GGA-PBE gives orthorhombic Ga2LaNi [Cmmm] (+3.6% uniaxial strain along [010], other dimensions held) an average nearest-neighbour interatomic distance of 2.694 Å, a min. Ga–1NN distance of 2.504 Å and a largest Ga–ligand distance in the first coordination shell of 2.617 Å.
SCAN gives hexagonal HfN6Zr5 [P-6m2] (remark: doubtful: it includes the strain energy of another functional's geometry) an E_form of -1.96 eV/atom.
GFN1-xTB (tight binding) gives orthorhombic NbSe8W3 [Imm2] a volume of 18.5 Å³ per atom.
GGA-PBEsol gives rock-salt titanium nitride a DOS within ~0.2 eV of EF of 0.401 states/eV per atom, a Fermi velocity averaged over the Fermi surface of 7.365 10⁵ m/s, a Voigt–Reuss–Hill shear modulus of 201.7 GPa, an aggregate Young's modulus Y (VRH) of 494.9 GPa, a c11 of 644.0 GPa and a c12 of 131.1 GPa. In experiments on TiN (Fm-3m), the shear modulus is 192 GPa (cubic), the Young's modulus is 345 GPa, the C11 is 625 GPa (cubic) and the C12 is 171 GPa (cubic).
GGA-PBEsol gives monoclinic ordered PbS0.5Se0.5 [P2/m] (+1% biaxial strain in the (010) plane) an energy relative to the unstrained structure of 1.714 meV/atom and a mean in-plane stress σ∥ (positive = tensile) of 1.005 GPa.
EAM (force field) predicts that rhombohedral Co2Cu4Pt [R3m] (-3.6% biaxial strain in the (0001) plane, other dimensions held) has an energy relative to the unstrained structure of 38.23 meV/atom and a mean in-plane stress σ∥ (positive = tensile) of -15.78 GPa.
BLYP+D3 predicts that wurtzite indium phosphide [P63mc] has a Voigt–Reuss–Hill shear modulus of 29.18 GPa, an aggregate Young's modulus Y (VRH) of 73.95 GPa, a c11 of 95.26 GPa, a c12 of 36.82 GPa and a c13 of 23.66 GPa. Experiment gives InP (zincblende, F-43m) a shear modulus of 36.5 GPa (isotropic polycrystal average) and a Young's modulus of 92 GPa (single crystal, 300 K, any direction within (111) plane, derived from measured elastic constants, ultrasound velocity).
GGA-PBEsol gives a two-dimensional crystal of ordered Hf0.5Zr0.5Se2 an electron affinity χ of 5.16 eV.
TPSS predicts that tetragonal NbO6Pb2Ti [P4/mmm] (-2.25% biaxial strain in the (001) plane) has a DOS within ~0.2 eV of EF of 0.243 states/eV per atom.
HSE06@PBE gives a two-dimensional crystal of HO3PSn a computed minimum direct band gap of 5.340 eV.
PBE+U predicts that SrMn3Sn4O12 [Im-3] has a volume of 12.5 Å³ per atom.
PET-OMat-S (machine-learned potential) gives monoclinic ordered YGa0.5Al0.5P2 [Cm] a bulk modulus B of 43 GPa.
GGA-PBEsol predicts that Mg3Sb2 [P-3m1] (on the lattice of Mg3Bi2) (remark: doubtful) has a c44 of 11.33 GPa, a VRH Poisson's ratio of 0.315, a polycrystalline longitudinal elastic wave velocity vl of 3.738 km/s, a transverse acoustic velocity vT in polycrystalline form of 1.943 km/s and a Debye temperature derived from elastic moduli of 212.8 K. In the lab, unstrained Mg3Sb2 (P-3m1) shows a longitudinal speed of sound of 3.794 km/s (polycrystal, resonant ultrasound spectroscopy), a transverse speed of sound of 1.98 km/s and a Debye temperature of 241 K (single crystal, calorimetric, T^3 term of low-temperature heat capacity).
r²SCAN gives rhombohedral O3SnZr [R3m] (-1% biaxial strain in the (0001) plane) (remark: without LO-TO splitting) a highest phonon wavenumber at q = 0 (without LO–TO splitting) of 607 cm-1.
r²SCAN gives tetragonal copper(II) selenide [P42/mmc] a volume of 20.9 Å³ per atom. In experiments on CuSe (P63/mmc), the volume is 19.31 Å³/atom (diffraction).
r²SCAN gives cubic HgY [Pm-3m] (+1% biaxial strain in the (001) plane) (remark: without LO-TO splitting) a highest phonon wavenumber at q = 0 (without LO–TO splitting) of 96 cm-1.
LDA predicts that rhombohedral O6Pb2SnZr [R3m] (at 2.5 GPa) has a ΔV/V0 of -1.629 %.
GGA-PBEsol gives tetragonal EuHfKNbO6 [P4/nmm] an E_form of -2.97 eV/atom.
PBE0@PBE predicts that GaAlN2 [R3m] has a computed band gap of 4.67 eV.
LDA predicts that trigonal N2ScY [P3m1] (at 3 GPa) has a computed minimum direct band gap of 1.927 eV.
GFN1-xTB (tight binding) gives CuAu-ordered GaP0.5As0.5 a c44 of 41.55 GPa, a VRH Poisson's ratio of 0.273, a Vickers hardness (empirical model) of 5.065 GPa, a polycrystalline longitudinal elastic wave velocity vl of 4.946 km/s, a transverse acoustic velocity vT in polycrystalline form of 2.763 km/s and a Debye temperature derived from elastic moduli of 321.2 K.
r²SCAN predicts that monoclinic Br4Cl2LaSc [Pm] (+1.5% uniaxial strain along [001], other dimensions held) has a computed band gap of 2.78 eV.
PBE+D3(BJ) gives HgBrI [P-4m2] a me* of 0.19 m0.
vdW-DF-C09 gives CdZnSe2 [P63mc] (+3% biaxial strain in the (0001) plane) a hole effective mass (harmonic mean over directions) of 0.230 m0.